Calculations on Mn2PdAl3 (P4/mmm) (spins alternating (100) planes) with r2SCAN meta-GGA yield a density of electronic states g(E) within roughly 0.4 eV on either side of the Fermi level of 0.420 states/eV per atom and a largest on-site spin moment of 2.654 μ_B.

With HSE06 hybrid DFT, we obtain for Hf2NbMo3 (R-3m) (+2% biaxial strain in the (0001) plane) a density of electronic states g(E) within roughly 0.2 eV on either side of the Fermi level of 0.464 states/eV per atom, a strain energy of 14.54 meV/atom and an average of the two in-plane principal stresses (tension taken as positive) of 6.218 GPa.

Calculations on AsS4Sc4 (C2/m) with r2SCAN meta-GGA yield an average distance from the S site to the atoms in its nearest-neighbour shell of 2.605 Å.

With BLYP+D3, we obtain for CClN (I4mm) (at 1.5 GPa) an electron effective mass of 1.20 m0.

Calculations on Ba2IrN6 (Fm-3m) (on the lattice of Ba2IrO6) with HSE06 hybrid DFT yield a computed band-gap energy of 0.0 eV.

With MACE-MPA-0 (machine-learned potential), we obtain for AuCuSb2Sr4 (P4/mmm) (remark: without LO-TO splitting) a highest optical phonon frequency at Γ of 126 cm^-1.

With r2SCAN meta-GGA, we obtain for Ba3Bi2O7 (I4/mmm) (+3% biaxial strain in the (001) plane) a length of lattice vector a of 4.510 Å, a unit-cell edge length c of 21.77 Å, a ρ of 7.066 g/cm³, an avg. NN distance r_NN of 2.336 Å, a largest Ba–ligand distance in the first coordination shell of 3.189 Å and a strain perpendicular to the (001) plane of -1.859 %.

Calculations on Ga4TeSe3 (Pm) with HSE06+D3 yield a computed band-gap energy of 1.6 eV.

With DFT (PBEsol), we obtain for La2CoNiC (P4/mmm) (remark: without LO-TO splitting) a highest optical phonon frequency at Γ of 843 cm^-1.

Calculations on Ba3N2NiO (P4/mmm) with r²SCAN+SOC yield a net spin moment of 0.3 μB/atom.

Calculations on PtSe8Sn2Ti (P2/m) with HSE06+D3 yield a computed minimum direct band gap of 0.669 eV.

Calculations on CrF5Mg (C2/c) (spins parallel) with MGGAC yield a net spin moment of 0.4 μB/atom.

With r²SCAN+SOC, we obtain for SiTa3 (I-4) a density of electronic states g(E) within roughly 0.4 eV on either side of the Fermi level of 0.596 states/eV per atom.

With DFT (PBEsol), we obtain for Ca2CrO6Sb (C2/m) (spins up-up-down) a largest on-site spin moment of 2.700 μ_B and an E − E(FM start) of 10.90 meV per Cr atom. Experimentally, Ca2CrO6Sb (P21/c) has an ordered moment of 2.564 μB (for Cr, 2 K, neutron powder diffraction).

Calculations on FeNi5 (P4/mmm) with AM05 yield a density of electronic states g(E) within roughly 0.2 eV on either side of the Fermi level of 1.311 states/eV per atom, a spin polarisation of the electronic states near the Fermi level of -72.60 % and a largest on-site spin moment of 2.555 μ_B.

With r2SCAN meta-GGA, we obtain for CoPt (P-3m1) (on the lattice of CoNi) a net spin moment of 1.0 μB/atom. Experiment gives unstrained CoPt (L1_0, P4/mmm) a saturation moment per atom of 0.95 μB (sample only partially ordered, neutron diffraction).

Calculations on Li2SrGeSe4 (I-42m) with PET-OMat-S (machine-learned potential) yield a ΔE_f of -1.1 eV atom⁻¹.

With HSE06 hybrid DFT, we obtain for As4BeCdGe2 (I-4) a computed minimum direct band gap of 1.111 eV.

Calculations on Ge6O8Si (F-43m) with DFT (PBEsol) yield an average volume per atom of 16 Å^3/atom.

With evGW0@PBEsol, we obtain for TlPbBr3 (Pnma) a computed minimum direct band gap of 3.806 eV.

With r²SCAN+rVV10, we obtain for C18H12CuS12 (P-1) a density of electronic states g(E) within roughly 0.4 eV on either side of the Fermi level of 0.134 states/eV per atom.

With EAM (force field), we obtain for Fe4CuPd2Ni (P4/mmm) a lowest zone-center optical phonon frequency (negative if imaginary) of 88.12 cm^-1.

With DFT (PBEsol), we obtain for Al2LuO6Sc (P-3m1) a ρ of 5.680 g/cm³, an avg. NN distance r_NN of 1.921 Å, a length of lattice vector a of 3.293 Å, a unit-cell edge length c of 11.51 Å and an average distance from the Lu site to its 6 nearest neighbors of 2.192 Å.

With PET-MAD-S 1.6+D3(BJ) (machine-learned potential), we obtain for monoclinic yttrium oxide (C2/m) (+3% biaxial strain in the (010) plane) a strain energy of 18.95 meV/atom and an average of the two in-plane principal stresses (tension taken as positive) of 7.430 GPa.

With LAK, we obtain for S7SeSn3Ti (R3m) (-2% uniaxial strain along [0001]) an electron effective mass of 0.60 m0.

Calculations on Ni2Si3SnSr2 (Cm) (+1.5% uniaxial strain along [100], other dimensions held) with r2SCAN meta-GGA yield a density of electronic states g(E) within roughly 0.4 eV on either side of the Fermi level of 0.428 states/eV per atom, a strain energy of 1.646 meV/atom and an applied uniaxial stress (σ > 0 for tension) of 1.704 GPa.

Calculations on RbAgF6 (R-3) with evGW0@r²SCAN yield a computed minimum direct band gap of 6.231 eV.

With vdW-DF2, we obtain for LaMnPdSb2 (P4/nmm) a net spin moment of 0.7 μB/atom.

Calculations on niobium monoselenide (P4/nmm) with HSE06 hybrid DFT (remark: doubtful: it includes the strain energy of another functional's geometry) yield a ΔE_f of -0.7 eV atom⁻¹.

With r2SCAN meta-GGA, we obtain for Ca3Ga2O6 (I4/mmm) (+1% uniaxial strain along [100]) a computed band-gap energy of 2.2 eV.

Calculations on barium hexafluoronickelate(IV) (R-3m) (+4.5% biaxial strain in the (0001) plane) with r2SCAN meta-GGA yield an average volume per atom of 14 Å^3/atom.

Calculations on C24H15F6O8NS8 (P-1) with revM06 yield a computed minimum direct band gap of 1.976 eV.